Formula; Symmetry; System; Functional; Remark; Result; measured
Mg2Mn4S5Se; P3m1; -; revPBE; doubtful: it includes the strain energy of another functional's geometry; E_form -0.82 eV/atom; -
Cd3Se2Te; No. 44; -; DFT (PBE); -; calculated E_g^dir 0.402 eV; -
CsCl-type AuLu; -; -; LAK; -; volume per atom 22.3 A^3/atom; volume = 21.35 Å³/atom (diffraction)
ZnCdSe2; No. 115; +1% isotropic strain within the (001) plane; r2SCAN meta-GGA; -; strain perpendicular to the (001) plane -1.335 %; -
MgTiCo6C2; P4/mmm; -1% uniaxial strain along [100]; DFT (PBEsol); -; "energy difference ΔE with respect to the unstrained lattice 1.315 meV atom⁻¹; uniaxial stress σ (positive in tension) -4.081 GPa"; -
TiZrSr2O6; No. 25; -; r2SCAN+rVV10; doubtful: it includes the strain energy of another functional's geometry; E_form -3.58 eV/atom; -
CuPt-ordered AlGaAs2; -; -; PET-OMat-S (machine-learned potential); -; bulk modulus B_0 63 GPa; -
TaRuCu2; P4/mmm; -; PET-OMat-S (machine-learned potential); -; "modulus of rigidity (Hill average) 68.51 GPa; E_VRH 184.6 GPa; elastic stiffness constant C11 286.9 GPa; elastic stiffness constant C12 223.2 GPa; elastic stiffness constant C13 147.9 GPa; elastic stiffness constant C33 239.8 GPa"; -
ZrLi; Pm-3m; on the lattice of ZrRu; MACE-MPA-0 (machine-learned potential); -; "modulus of rigidity (Hill average) 29.77 GPa; E_VRH 77.33 GPa; elastic stiffness constant C11 82.27 GPa; elastic stiffness constant C12 55.01 GPa; elastic stiffness constant C44 49.87 GPa; VRH Poisson's ratio 0.299"; -
HfSe2; Fm-3m; -; DFT (PBEsol); -; volume per atom 22.6 A^3/atom; -
W2Ti2Si3Ge; Pm; -; PET-OMat-S (machine-learned potential); -; bulk modulus B_0 157 GPa; -
BiFe2ScO6; No. 146; -; SevenNet-0 (machine-learned potential); -; volume per atom 12.1 A^3/atom; -
Ni3Pt3FeMn; No. 115; keeping the MnFeCo3Ni3 lattice; vdW-DF2; -; calculated E_gap 0.00 eV; -
KLiSnN2; P-4m2; -; DFT (PBEsol); -; harmonic mean of the directional hole effective masses 1.844 m0; -
TaTi5O10; No. 38; -; DFT (PBEsol); -; volume per atom 11.5 A^3/atom; -
YAlO3 (yttrium monoaluminate); No. 140; -; AM05; doubtful; harmonic mean of the directional hole effective masses 0.981 m0; -